Simulation summary

trigonal PbSi3C4 (space group P3m1) by HSE06 -> calculated direct band gap 2.125 eV
trigonal YLuGaN3 (space group P3m1) by LDA -> calculated direct band gap 1.740 eV
wurtzite Si0.5Ge0.5 (space group P63mc), +1.2% biaxial strain in the (0001) plane by LDA -> calculated direct band gap 0.371 eV
cubic ordered Ba0.5Sr0.5TiO3 (space group Fm-3m), +3.38% shear strain between [001] and [110] by WC -> calculated direct band gap 1.653 eV; vs expt.: Ba0.5Sr0.5TiO3 (alloy, Pm-3m): smallest direct gap = 3.96 eV (film, optical transmittance)